Simulation summary

| crystal | symmetry | case | method | remark | calculated energy band gap [eV] | observed |
|---|---|---|---|---|---|---|
| Ge3Si5 | Amm2, no. 38 | ε_biax = +2% in the (100) plane | PBE | - | 0.16 | - |
| beta-anhydrous magnesium chloride | P-3m1, no. 164 | - | GW (G0W0 from PBE) | - | 8.11 | MgCl2 (R-3m): band gap 9.2 eV |
| Sn4Ge9Si3 | Cm, no. 8 | - | HSE06 | - | 0.20 | - |
| SnSi5C6 | P3m1, no. 156 | under uniaxial strain of +1.5% in the [11-20] direction | HSE06@PBE | - | 1.44 | - |
| BaCaHf2O6 | P4/mmm, no. 123 | using the BaSrHf2O6 cell parameters | LAK | - | 4.37 | - |
| NbAl5 | P6_322, no. 182 | under uniaxial strain of -1.6% in the [0001] direction | AM05 | - | 0.00 | - |
| romarchite (tin(II) oxide) | - | +3% biaxial strain parallel to (001), zero out-of-plane strain | LDA | - | 0.54 | unstrained SnO (P4/nmm): band gap 0.7 eV (indirect, approximate) |
| WMoSe4 | - | two-dimensional crystal | HSE06 | - | 2.09 | - |
| TaVO5 | Pm, no. 6 | - | PBE | - | 0.87 | - |
| Mo2Se3Te | P3m1, no. 156 | under uniaxial strain of -0.75% in the [0001] direction | LDA | - | 0.45 | Mo2Se3Te (alloy, P63/mmc): optical gap 1.42 eV (1 layer, photoluminescence peak) |
| L12-ordered AgAu3 | - | ε_biax = +1.5% in the (001) plane | PBE+SOC | - | 0.00 | - |
| ZrMoCN | P3m1, no. 156 | sheared by +2.25% between the [11-20] and [1-100] axes | PBE | - | 0.00 | - |
| titanium orthosilicate | P-3m1, no. 164 | - | GLLB-SC | - | 5.62 | - |
| disilicon dinitride oxide | Cmc2_1, no. 36 | ε_biax = +2% in the (001) plane | LDA | - | 4.72 | - |
| GeBiSbTe4 | I-4m2 | at 0.5 GPa | PBE | - | 0.00 | GeBiSbTe4 (trigonal, R-3m) at ambient pressure: band gap 0.2 eV |
| CdMnSe2 | Cm | - | LDA | - | 0.77 | - |
| W2S3Se | Cm | +2% biaxial strain in the (100) plane, other dimensions held | GFN1-xTB (tight binding) | - | 1.39 | - |
| NbWS2Se2 | P-6m2, no. 187 | - | LDA+SOC | - | 0.00 | - |
| B2 YMg | Pm-3m, no. 221 | - | BLYP | - | 0.00 | - |
| cristobalite silicon(IV) oxide | P4_12_12, no. 92 | - | HSE06 | - | 7.63 | SiO2 (phase not stated): band gap 9.0 eV (300 K) |
| InSc3N4 | P-6m2, no. 187 | sheared by +1.5% between the [11-20] and [0001] axes | PBE | - | 1.18 | - |
| Cs2TaNbO6 | Pmm2 | -3.6% biaxial strain in the (001) plane, other dimensions held | rSCAN | - | 2.31 | - |
| InB7N8 | Cmm2 | at 8 GPa | HSE06@PBE | - | 3.82 | - |
| antiferrodistortive strontium titanium trioxide | - | - | r2SCAN | - | 2.37 | band gap 3.26 eV (perovskite, single crystal, 3 K, optical absorption) |
| HfReSe4 | P2/m, no. 10 | pressure: 4 GPa | PBEsol | - | 0.00 | - |
| Ni6GaBi | Pmm2, no. 25 | - | rSCAN | - | 0.00 | - |
| Ga5AlN6 | P3m1, no. 156 | ε_biax = -3.6% in the (10-10) plane | HSE06@PBE | - | 3.46 | - |
| Cu2Ga2Se3Te | R3m, no. 160 | - | optB88-vdW | - | 0.00 | - |
| SnGe3 | P-3m1 | +0.8% biaxial strain in the (0001) plane | HSE06 | doubtful: the step to a band edge, which was taken from another method's bands, may not hold here | 0.00 | - |
| cubic caesium lead bromide | Pm-3m, no. 221 | pressure: 3 GPa | LDA | - | 1.06 | - |
| NiAs-type baria | - | ε_biax = +1% in the (0001) plane | r2SCAN | - | 2.86 | unstrained BaO (Fm-3m): band gap 3.95 eV |
| RuAsP | Pmn2_1, no. 31 | under uniaxial strain of -2.25% in the [001] direction | PBEsol | - | 0.30 | unstrained RuAsP (phase not stated): optical gap 0.8 eV (298 K, approximate, sintered powder, diffuse reflectance) |